Computed values

According to PBEsol+D3(BJ), tetra-auricupride (CuAu) (remark: doubtful) has an average band velocity magnitude at E_F of 9.229 10⁵ m/s.

At the optB88-vdW level, trigonal TiSe2 [P-3m1, No. 164] (in the unit cell of HfSe2) shows an average band velocity magnitude at E_F of 2.246 10⁵ m/s, a Hill-averaged shear modulus G_H of 14.73 GPa, a Hill Young's modulus E_H of 33.48 GPa, an elastic modulus C11 of 73.00 GPa, an elastic modulus C12 of 9.39 GPa and an elastic modulus C13 of 2.43 GPa. When unstrained TiSe2 (trigonal, P-3m1) is measured, the C11 is 120 GPa (single crystal, inelastic neutron scattering) and the C12 is 42 GPa (single crystal, inelastic neutron scattering).

At the AM05 level, CoPtAgAl [F-43m] shows an average band velocity magnitude at E_F of 3.106 10⁵ m/s and a spin polarization near E_F of -41.78 %.

According to rev-vdW-DF2, rhombohedral AuGaO2 [R3m, No. 160] has an average band velocity magnitude at E_F of 1.291 10⁵ m/s.

According to PBEsol, HfWSbP [Imm2] (-2.4% biaxial strain in the (001) plane) (remark: doubtful) has an average band velocity magnitude at E_F of 4.498 10⁵ m/s.

According to LDA, AuCu3-type LaPb3 (-2% (001) biaxial strain) (remark: doubtful) has an average band velocity magnitude at E_F of 5.485 10⁵ m/s and a strain energy of 4.631 meV per atom.

According to r2SCAN, D03 Fe3Al (under 2.5 GPa pressure) has an average band velocity magnitude at E_F of 3.026 10⁵ m/s and a largest local spin magnetic moment μ_spin of 2.554 Bohr magnetons. In the lab, Fe3Al (Fm-3m) at ambient pressure shows an ordered moment of 1.46 μB (for Fe, Fe II site, average).

According to PW91, Mn2SSe [P3m1] (remark: not the ground state) has an average band velocity magnitude at E_F of 1.532 10⁵ m/s and a largest local spin magnetic moment μ_spin of 4.265 Bohr magnetons.

According to PW91, NiAl2 [P-3m1] (-0.8% uniaxial strain along [0001]) (remark: doubtful) has an average band velocity magnitude at E_F of 5.833 10⁵ m/s.

At the vdW-DF-cx level, cubic NiCl2 [Fm-3m, No. 225] shows an average band velocity magnitude at E_F of 1.708 10⁵ m/s, a largest local spin magnetic moment μ_spin of 1.371 Bohr magnetons and a total energy with respect to the R-3m structure of 530.2 meV per atom. As measured, NiCl2 (R-3m) has an ordered moment of 2.11 μB (for Ni).

At the PBE level, tetragonal In2CO [P4/mmm, No. 123] shows an average band velocity magnitude at E_F of 7.899 10⁵ m/s.

At the PBEsol level, rhombohedral Gd2SeP [R-3m, No. 166] (+1.5% (0001) biaxial strain) shows an average band velocity magnitude at E_F of 3.936 10⁵ m/s, a largest local spin magnetic moment μ_spin of 6.761 Bohr magnetons, a strain energy of 4.253 meV per atom and an average in-plane stress (σ_xx + σ_yy)/2 (tensile > 0) of 2.011 GPa.

According to r2SCAN, InGaNSb [R3m] (-2.4% uniaxial strain along [0001]) (remark: doubtful) has an average band velocity magnitude at E_F of 5.022 10⁵ m/s.

At the LAK level, hexagonal HfN [P6_3/mmc, No. 194] (remark: doubtful) shows an average band velocity magnitude at E_F of 5.474 10⁵ m/s.

According to PBEsol, tetragonal ordered Ga0.75Al0.25 [I4/mmm, No. 139] (under 16 GPa pressure) (remark: doubtful) has an average band velocity magnitude at E_F of 14.99 10⁵ m/s.

According to PBE, hcp Co [P63/mmc] (-1% biaxial strain in the (0001) plane) (remark: doubtful) has an average band velocity magnitude at E_F of 3.507 10⁵ m/s.

According to PBE, cubic CoAl3 [Pm-3m, No. 221] ([111] axis strained uniaxially by -3%) (remark: doubtful) has an average band velocity magnitude at E_F of 5.495 10⁵ m/s.

At the LDA level, L10 NiCu [P4/mmm] (-0.8% biaxial strain in the (001) plane) shows an average band velocity magnitude at E_F of 3.154 10⁵ m/s, a strain energy of 0.858 meV per atom and an average in-plane stress (σ_xx + σ_yy)/2 (tensile > 0) of -1.936 GPa.

According to PBEsol, hexagonal MnTe [P6_3/mmc, No. 194] ((11-20)-plane biaxial strain: +3%, cell clamped out of plane) has an average band velocity magnitude at E_F of 3.234 10⁵ m/s, a largest local spin magnetic moment μ_spin of 3.760 Bohr magnetons, a strain energy of 8.637 meV per atom and an average in-plane stress (σ_xx + σ_yy)/2 (tensile > 0) of 2.646 GPa. Experiment gives MnTe (P63/mmc) an ordered moment of 4.62 μB (for Mn, at 2 K, by neutron diffraction, on a single crystal).

At the PBEsol+D3(BJ) level, SrSn2 [P6/mmm] (on the lattice of SrGa2) (remark: doubtful) shows an average band velocity magnitude at E_F of 6.035 10⁵ m/s.

At the PBEsol level, tetragonal Al2CuSn [P4mm, No. 99] (remark: doubtful) shows an average band velocity magnitude at E_F of 8.938 10⁵ m/s.

According to PBE, NiH [Fm-3m] has an average band velocity magnitude at E_F of 4.279 10⁵ m/s.

According to LDA, Ni3Si [Pm-3m] has an average band velocity magnitude at E_F of 1.666 10⁵ m/s.

At the rSCAN level, tetragonal SnZnS2 [P4/mmm, No. 123] shows an average band velocity magnitude at E_F of 8.425 10⁵ m/s.